- ordered In$_{0.25}$Ga$_{0.75}$As (P$\bar{4}$3m, no. 215), Si$_{\mathrm{As}}$, 25% Si doping: r2SCAN lattice parameter a 5.761 Å, mean dopant-site bond length (CN = 4) 2.455 Å, volume change per atom -0.937 %
- zinc metasilicate (C2/m, no. 12), (100)-oriented surface, slab thickness = 10.0 Å: PBE average nearest-neighbour interatomic distance 1.794 Å, extent of the slab's atomic coordinates along the surface normal 8.270 Å, shortest nearest-neighbor distance 1.708 Å
- Ga$_{3}$As$_{2}$Sb (Cc, no. 9): HSE06@PBE calculated bandgap energy 0.89 eV
- Si2CGe (Pmm2), neutral Si vacancy (next to 4 Ge), 32-atom cell, from the pure elements: PET-OMat-S (machine-learned potential) formation energy 0.29 eV
- ordered ZnS$_{0.8}$Se$_{0.2}$ (R3m, no. 160): PET-OMat-S (machine-learned potential) elastic stiffness coefficient c$_{44}$ 28.48 GPa
- Sc$_{5}$InN$_{5}$Sb (P3m1, no. 156), Zn$_{\mathrm{Sc}}$ (site 5 of 5), 1/15 substitution: PBEsol substitution energy 4.10 eV
- indium mononitride (F$\bar{4}$3m, no. 216), (110)-oriented surface, slab thickness = 5.4 Å: PBE electron affinity 4.55 eV; vs experiment: InN (P63mc): electron affinity = 5.7 eV
- LiInO2 (I41/amd), Mn substituting for Li, 1 in 8: optB88-vdW (remark: doubtful: the moment doesn't fit the electron count, so bands are partly filled on this k-mesh) total spin moment m$_{s}$ of the cell 4.982 Bohr magnetons, maximum site-projected spin moment 4.529 Bohr magnetons
- Bi$_{2}$Sb$_{4}$Se$_{6}$Te$_{3}$ (C2/m, no. 12), sheet, layer number N = 1: PBE+D3(BJ) ionization potential 5.44 eV
- zinc-blende MgSe (F-43m), (110) surface, 8.4 Å film: r2SCAN average nearest-neighbour interatomic distance 2.511 Å, extent of the slab's atomic coordinates along the surface normal 6.586 Å, shortest nearest-neighbor distance 2.490 Å
- Zr2S2TeSe, sheet: PBEsol (remark: doubtful) work function 5.11 eV
- In$_{4}$FeMnO$_{8}$ (F$\bar{4}$3m, no. 216): PBE (remark: not the ground state; doubtful: it includes the strain energy of another functional's geometry) energy of mixing ΔE$_{mix}$ (reference states: FeIn$_{2}$O$_{4}$ and MnIn$_{2}$O$_{4}$, both in space group Fd$\bar{3}$m) 0.984 meV/atom
- BiLaSr (I4/mmm, no. 139): PBE average DOS within approximately ±0.2 eV of the Fermi level 0.977 states/eV per atom
- ScInN2 (R-3m): MACE-MPA-0+D3(BJ) (machine-learned potential) polycrystalline shear modulus in the Voigt-Reuss-Hill approximation 109.7 GPa, Young's modulus E in the Hill approximation 273.4 GPa, elastic stiffness coefficient c$_{11}$ 358.8 GPa, elastic stiffness coefficient c$_{12}$ 113.4 GPa, elastic stiffness coefficient c$_{13}$ 88.75 GPa, elastic stiffness coefficient c$_{33}$ 321.9 GPa
- Al$_{2}$NiTi$_{3}$Hf$_{3}$ (Amm2, no. 38): LDA average DOS within approximately ±0.4 eV of the Fermi level 1.006 states/eV per atom
- Co$_{2}$Fe (P$\bar{6}$m2, no. 187), (11$\bar{2}$0)-oriented surface, slab thickness = 7.3 Å: r2SCAN magnetic moment 2.19 μ_B/atom
- zirconium orthogermanate (F222, no. 22), As$_{\mathrm{O}}$ (3-fold site), (110) biaxial strain ε$_{∥}$ = +1.5% (ordered-cell indexing), 1 of 20 sublattice sites: LDA total spin moment m$_{s}$ of the cell 1 Bohr magnetons, maximum site-projected spin moment 0.315 Bohr magnetons
- AgIn$_{3}$ (I4/mmm, no. 139): PBE calculated density 7.669 g/cm³, average nearest-neighbour interatomic distance 3.248 Å, lattice parameter a 4.593 Å, lattice parameter c 9.284 Å, average bond length from In to its 12 closest atoms 3.260 Å, average bond length from Ag to its 12 closest atoms 3.260 Å
- ordered Sn$_{0.75}$Ge$_{0.25}$O$_{2}$ (Immm, no. 71): PBEsol heat of formation -1.73 eV/atom
- ordered W$_{0.5}$Mo$_{0.5}$ (C2/m, no. 12), (100)-oriented surface, slab thickness = 4.4 Å: r2SCAN average DOS within approximately ±0.2 eV of the Fermi level 0.960 states/eV per atom
- Si$_{4}$GeCSn$_{2}$ (Cm, no. 8): PBEsol heat of formation 0.28 eV/atom
- fcc metallic silver, (110)-oriented surface, slab thickness = 10.0 Å: PBE calculated bandgap energy 0.00 eV; vs experiment: bulk Ag (Fm-3m): band gap = 0 eV (a metal, no gap)
- FeMn (P4/mmm, no. 123), (101)-oriented surface, slab thickness = 7.9 Å: LDA (remark: doubtful: it includes the strain energy of another functional's geometry) surface energy γ 3.10 J/m2
- Ag2Mg2CO (R3m), N substituting for C, under -0.8% of biaxial strain in the (0001) plane (on the ordered crystal's own axes), 1 in 4: PBEsol average DOS within approximately ±0.4 eV of the Fermi level 0.275 states/eV per atom
- ordered Ta$_{0.5}$Nb$_{0.5}$P (Imm2, no. 44), neutral Vac$_{\mathrm{P}}$ (next to 4 Nb and 2 Ta), 36-atom supercell: PBE (remark: doubtful) total spin moment m$_{s}$ of the cell 0.191 Bohr magnetons, maximum site-projected spin moment 0.016 Bohr magnetons
- ordered Si$_{0.5}$Ge$_{0.5}$O$_{2}$ (Cmmm, no. 65), (100)-oriented surface, slab thickness = 9.2 Å: revPBE (remark: doubtful: it includes the strain energy of another functional's geometry) surface energy γ 1.06 J/m2
- InS, P substituting for S in a sheet, 5.56% P: PBEsol maximum site-projected spin moment 0.179 Bohr magnetons
- ZrNBr (Pmmn), neutral N vacancy, 24-atom cell, from the pure elements: PBE+D3(BJ) formation energy 3.75 eV
- Sc$_{2}$YN$_{3}$ (I4/mmm, no. 139): PET-OMAD-S+D3(BJ) (machine-learned potential) lowest optical phonon frequency at Γ (imaginary shown as negative) 182.9 1/cm
- half-Heusler PdYSb, neutral Pd$_{\mathrm{i}}$, relative to the pure elements, supercell of 24 atoms: LAK (remark: doubtful: it includes the strain energy of another functional's geometry) formation energy 0.68 eV
- Sb3AsN4, sheet: SCAN calculated bandgap energy 1.90 eV
- fcc cobalt metal, (111)-oriented surface, slab thickness = 10.0 Å: PBEsol (remark: doubtful) surface energy γ 3.07 J/m2; vs experiment: Co (Fm-3m): mean surface energy = 1.95 J/m² (solid at melting point)